ordered Cd0.5Hg0.5Te [P3m1, trigonal], Vac_Cd^0, 36-atom cell, from the pure elements by PET-OMat-S (machine-learned potential) => ΔEf 1.98 eV
ilmenite-type magnesium metastannate [R-3, rhombohedral], Li_Mg, 1 in 8 by DFT-r2SCAN => M_tot per cell 1 μ_B, highest spin moment of any atom 0.137 μ_B
ordered Sn0.375Si0.125Ge0.5 [Fmm2, orthorhombic] by DFT-r2SCAN => theoretical bandgap energy 0.00 eV
PbMg2S3O12 [P6_3/m, hexagonal] by SevenNet-l3i5 (machine-learned potential) => G_VRH 28.07 GPa, Young's modulus (Voigt–Reuss–Hill average) 68.72 GPa, elastic constant C11 66.90 GPa, elastic constant C12 9.19 GPa, elastic constant C13 32.67 GPa, elastic constant C33 124.1 GPa
TaSiAs(100) surface [P4/nmm, tetragonal], 3.5 Å film by DFT-PBE => average DOS within approximately ±0.2 eV of the Fermi level 0.530 states/eV per atom
ordered HfRuAs0.5P0.5 [P-6, hexagonal], Ge_As (next to 6 Hf and 3 Ru), 1 in 6 by DFT (LDA) => substitutional energy 0.24 eV
TaW(100) surface [P2/m, monoclinic], 3.8 Å film by DFT-PBE => nearest-neighbor distance averaged over all atoms 2.540 angstrom, slab thickness between the outermost nuclei 2.485 angstrom, minimum atomic pair distance r_min 2.323 angstrom
antimony selenide (Sb2Se3) [Pnma, orthorhombic], two-dimensional crystal, 1 layer by PBEsol+D3 (remark: doubtful) => CBM effective mass 0.17 m0
YSc2In2N5(100) surface [C2/m, monoclinic], 9.5 Å film by DFT-PBE => WF 5.03 eV
IrNiSi2 [Pmm2, orthorhombic], Vac_Ir^0, 32-atom cell by DFT-PBE => average DOS within approximately ±0.4 eV of the Fermi level 0.268 states/eV per atom
WSSe [P-6m2], neutral S interstitial, 36-atom cell by PBE+D3(BJ) => theoretical widest DOS gap near the Fermi level EF 0.460 eV, theoretical energy separation between the highest filled and lowest empty states 0.460 eV; vs measured: WSSe (P3m1): optical gap 1.89 eV (film, 1 layer, 4 K, reflectance contrast and photoluminescence)
ordered Ge0.25Si0.75 [P3m1, trigonal], Al_Si (next to 1 Ge and 3 Si), 1 in 27 by DFT (LDA) => a 3.845 angstrom, unit cell dimension c 6.381 angstrom, average nearest-neighbor distance at the 4-coordinate dopant site 2.419 angstrom, relative change in volume per atom 0.612 %
Nb3In [Pm-3n] by DFT-PBEsol => atomic volume 18.2 Å³/atom; vs measured: volume 18.64 Å³/atom (diffraction)
wurtzite gallium nitride(10-10) surface, 5.6 Å film by DFT (LDA) => electron affinity χ 4.23 eV; vs measured: electron affinity 4.06 eV ((10-10) face, scanning tunnelling spectroscopy in vacuum)
zirconia (ZrO2) [P4_2/nmc, tetragonal], (100) face, 3.6 Å film by DFT-PBE => surface energy 0.77 J m-2; vs measured: ZrO2 (tetragonal, P42/nmc): mean surface energy 0.9 J/m² (powder, nanostructure, surface enthalpy, nanocrystalline, area from XRD crystallite size, oxide melt solution calorimetry)
ordered Ga0.5Al0.375In0.125Sb [R3m, rhombohedral] by DFT-HSE06 (remark: doubtful: it includes the strain energy of another functional's geometry) => E_mix (ref. GaAlSb2 and GaInSb2, both R3m) 2.163 meV/atom
YB2C2 [P4/mbm, tetragonal], S_B, 1 in 16 by DFT-PBEsol => average DOS within approximately ±0.4 eV of the Fermi level 0.183 states/eV per atom
ReFe3 [P6_3/mmc, hexagonal] by DFT-PBEsol => ΔHf -0.10 eV atom⁻¹
CuPt-ordered InGaAs2 [R3m], under -1% of biaxial strain in the (0001) plane ({111} on the underlying cubic axes) by DFT-PBEsol => a 4.118 angstrom, unit cell dimension c 20.53 angstrom
rocksalt cesium iodide(110) surface, 16.7 Å film by DFT-PBEsol => IP 5.18 eV; vs measured: CsI (Pm-3m): ionisation energy 6.45 eV (photoelectric threshold)
Ru2NiSi6 [Immm] by DFT-PBEsol (remark: doubtful: it includes the strain energy of another functional's geometry) => ΔHf -0.43 eV atom⁻¹
CaF2-type cobalt disilicide, Bi_Si, 1 in 16 by DFT (LDA) => average DOS within approximately ±0.4 eV of the Fermi level 0.363 states/eV per atom
alpha-PbO2-type germanium dioxide(010) surface, 5.4 Å film by WC => electron affinity χ 6.12 eV
Al2MnCu(110) surface [P4/mmm, tetragonal], 7.9 Å film by DFT (LDA) (remark: doubtful: it includes the strain energy of another functional's geometry) => surface energy 1.84 J m-2
Ge3Si5 [P3m1], Al substituting for Ge (site 3 of 3), 1 in 12 by DFT (LDA) (remark: doubtful: it includes the strain energy of another functional's geometry) => substitutional energy 0.57 eV
Si5C3Ge2 [R3m], B substituting for C (site 3 of 3), 8.33% B by DFT-PBEsol => a 3.259 angstrom, unit cell dimension c 44.57 angstrom, average nearest-neighbor distance at the 4-coordinate dopant site 1.966 angstrom, relative change in volume per atom 1.556 %
PtNiSi2 [Pmn2_1, orthorhombic] by r2SCAN+rVV10 (remark: doubtful: it includes the strain energy of another functional's geometry) => ΔHf -0.58 eV atom⁻¹
nickel monoaluminide (NiAl) [R-3m, rhombohedral], Cd_Al, 1 in 16 by PET-OMAD-S (machine-learned potential) => substitutional energy 1.41 eV
indium monotelluride (InTe), two-dimensional crystal by HSE03 => theoretical bandgap energy 1.62 eV
ordered SrHf0.5Ti0.5O3 [I4/m, tetragonal] by DFT-PBE (remark: doubtful) => hole effective mass (harmonic mean over directions) 2.030 m0
cubic CsO4Cl by DFT-r2SCAN => theoretical minimum direct band gap 6.320 eV
ordered W0.5Mo0.5Se2 [Pmma, orthorhombic] by MACE-MPA-0+D3(BJ) (machine-learned potential) => ΔHf -0.65 eV atom⁻¹